First-principles data

- ZrAuCu4 in F-43m: PET-OMat-S (machine-learned potential) volume 14.1 Å³/atom
- Hg₃Zn₂S₅ in Imm2: PET-MAD-S 1.6 (machine-learned potential) polycrystalline shear modulus in the Voigt-Reuss-Hill approximation 19.17 GPa, polycrystalline Young's modulus (Hill) 52.10 GPa, ν_H 0.359, aggregate compressional wave velocity V_P 3.699 km/s, S-wave velocity of the polycrystalline material 1.734 km/s, Debye temperature from elastic constants 203.6 K
- BSe in P3̄m1: LDA volume 16.3 Å³/atom
- CaNi₂Ga in P6₃/mmc: PET-OMat-S (machine-learned potential) lowest optical phonon frequency at Γ (imaginary shown as negative) 42.67 1/cm
- CaPbSSe in R3m: HSE06 volume 26.5 Å³/atom
- BeTe in F-43m, +3.38% shear strain between [110] and [001]: r2SCAN (remark: without LO-TO splitting) highest Γ-point phonon frequency 468 1/cm; vs lab value: BeTe (F-43m): highest zone-centre phonon = 461 cm⁻¹ (film, Raman scattering)
- Sc₂Co₃Ga in R3̄m, uniaxial strain ε = -1% along [11̄00]: PBEsol+DMFT theoretical energy gap 0.00 eV
- BBr3 in P63/m, at 1 GPa: HSE06+D3 relative change in volume ΔV/V_0 -15.03 %
- Nb₄Rh₄BiSb₃ in P4̄3m: r2SCAN mass per unit volume 9.345 g/cc, mean distance to the closest neighbouring atom 2.658 Å, unit cell dimension a 6.225 Å, mean interatomic distance between antimony and its 4 nearest neighbouring atoms 2.659 Å, mean interatomic distance between bismuth and its 4 nearest neighbouring atoms 2.811 Å
- MnSc2S2Se2 in P1: r2SCAN+rVV10 volume 26.5 Å³/atom
- Ga₂AlN₂P in P3m1, +1% isotropic strain within the (112̄0) plane: LDA electronic density of states near the Fermi level (within about 0.2 eV) 0.086 states/eV per atom
- Mg4IrPdIn2 in P-6m2: optB88-vdW (remark: doubtful: it includes the strain energy of another functional's geometry) heat of formation -0.39 eV/atom